formula & symmetry & case & theory & remark & result & measured \\
\hline
BaCaGe$_{2}$O$_{6}$ & Fm$\bar{3}$m & - & SCAN & - & formation energy per atom -2.39 eV/atom & - \\
Ti4MoWC4 & Pm & +1.5% biaxial strain in the (001) plane & DFT (r2SCAN) & - & longest Ti bond length in the first coordination shell 2.204 Å; ε$_{zz}$ (z normal to the (001) plane) -0.924 % & - \\
NbMoCu$_{2}$Al$_{4}$ & P$\bar{4}$m2 & - & DFT (LDA) & - & volume 14.2 Å³ per atom & - \\
BeCdSeTe & Pmm2 & +0.5% uniaxial strain along [001] & rMS-RPBEl & - & volume 25.9 Å³ per atom & - \\
LiCu$_{2}$P$_{2}$ & I4/mmm & - & DFT (PBEsol) & without LO-TO splitting & highest-frequency Γ mode without LO–TO splitting 525 cm-1 & - \\
Ru$_{3}$HgSiGe & I4/mmm & - & DFT (r2SCAN) & - & lowest zone-center optical phonon frequency (negative if imaginary) 25.20 cm-1 & - \\
NbAgCo$_{4}$ & F$\bar{4}$3m & on the lattice of NbAgCu4 & DFT (PBEsol) & - & mean nearest-neighbor separation 2.540 Å; average of the 6 shortest interatomic distances from the Co site 2.403 Å & - \\
ZrPdSi & P$\bar{6}$m2 & - & DFT (PBEsol) & - & elastic stiffness coefficient c$_{33}$ 183.6 GPa; elastic stiffness coefficient c$_{44}$ 86.11 GPa; maximum zone-centre vibrational frequency of the computational cell 351.8 cm-1; Drude plasma energy ħω_p averaged over directions 4.332 eV; Drude ħω_p (ab-plane component) 3.527 eV; Drude plasma energy ħω_p along the c axis 5.606 eV & - \\
V$_{2}$InN & P6$_{3}$/mmc & - & DFT (PBEsol) & - & lowest zone-center optical phonon frequency (negative if imaginary) 68.34 cm-1; phonon-limited in-plane resistivity ρ$_{ab}$ at 300 K 27.28 micro-ohm cm; phonon-limited resistivity along the c axis at 300 K 59.06 micro-ohm cm; electron-phonon coupling constant λ 0.491; mean free path l$_{e}$ of conduction electrons at 300 K 3.409 nm & - \\
HgMgSe$_{2}$ & Pmc2$_{1}$ & - & DFT (r2SCAN) & without LO-TO splitting & highest-frequency Γ mode without LO–TO splitting 281 cm-1 & - \\
Li3LaP2 & P-3m1 & - & hybrid DFT (HSE06) & - & volumetric mass density 3.481 g/cm3; mean nearest-neighbor separation 2.627 Å; a-axis length 4.218 Å; length of lattice vector c 6.864 Å; average of the 10 shortest interatomic distances from the P site 2.805 Å & - \\
NiSc & Cmcm & - & SevenNet-l3i5 (machine-learned potential) & - & formation energy per atom -0.50 eV/atom & NiSc (Pm-3m): formation enthalpy -89.4 kJ/mol (powder, direct synthesis calorimetry) \\